PBE+D3(BJ) run on rhombohedral AlGaMgS4 (space group R3m, no. 160) finished: lattice constant a = 3.688 Å, c = 35.43 Å, ρ = 2.975 g/cm^3, average nearest-neighbor distance = 2.339 Å, mean spacing of neighbouring layers = 11.81 Å
PBE run on rhombohedral FeNi6 (space group R-3m, no. 166), Mn substitutional on Ni (Mn_Ni) (site 1 of 3), x_Mn = 4.17% finished: lattice constant a = 2.499 Å, c = 43.06 Å, avg. dopant–NN distance (12 neighbors) = 2.526 Å, change in average atomic volume = 0.740 %
PBE run on PbHg2Zn3Se6 (space group Cm) finished: lattice constant a = 15.32 Å, lattice constant b = 4.165 Å, c = 11.26 Å, conventional unit-cell parameter β = 111.9 deg
PBEsol run on RuCo3Si4 (space group R3) finished: lattice constant a = 6.319 Å, c = 7.797 Å
PBEsol run on InS, sheet finished: lattice constant a = 3.842 Å, average nearest-neighbor distance = 2.517 Å, vertical distance between the top and bottom atoms = 5.157 Å, average distance d_avg from In to the 4 nearest atoms = 2.582 Å
PBE run on tetragonal MoCoNiSi6 (space group I4mm, no. 107) finished: lattice constant a = 3.642 Å, c = 18.95 Å, ρ = 5.050 g/cm^3, average nearest-neighbor distance = 2.341 Å, shortest interatomic distance = 2.289 Å
PBEsol run on GeTiO3, two-dimensional structure finished: lattice constant a = 4.988 Å, vertical distance between the top and bottom atoms = 4.065 Å
PBE run on ZrSiS (space group P4/nmm) finished: lattice constant a = 3.558 Å, c = 8.127 Å [experimental value: a = 3.55, c = 8.07 Å (diffraction)]
PBE run on hexagonal YSeH (space group P-6m2, no. 187), Ca substitutional on Y (Ca_Y), at a (0001) biaxial strain of +0.5% (ordered structure's axes), site fraction 1/8 finished: lattice constant a = 3.863 Å, c = 3.912 Å, avg. dopant–NN distance (3 neighbors) = 2.320 Å, change in average atomic volume = 0.061 %
PBE+D3(BJ) run on trigonal ordered InSe0.75S0.25 (space group P3m1, no. 156), Ge substitutional on In (Ge_In) (site 1 of 4), 1 out of 16 finished: lattice constant a = 3.997 Å, c = 16.42 Å, avg. dopant–NN distance (4 neighbors) = 2.618 Å, change in average atomic volume = -0.328 %
r2SCAN run on bcc iron, Mo at a substitutional site (Mo_Fe), 1 out of 32 (remark: doubtful) finished: lattice constant a = 2.865 Å, avg. dopant–NN distance (8 neighbors) = 2.515 Å, change in average atomic volume = 0.135 %
PBE+D3(BJ) run on hexagonal indium monotelluride (space group P63/mmc, no. 194) finished: lattice constant a = 4.314 Å, c = 17.59 Å, ρ = 5.681 g/cm^3, average nearest-neighbor distance = 2.825 Å, mean spacing of neighbouring layers = 8.793 Å [experimental value: InTe (tetragonal, I4/mcm): density = 6.29 g/cm³]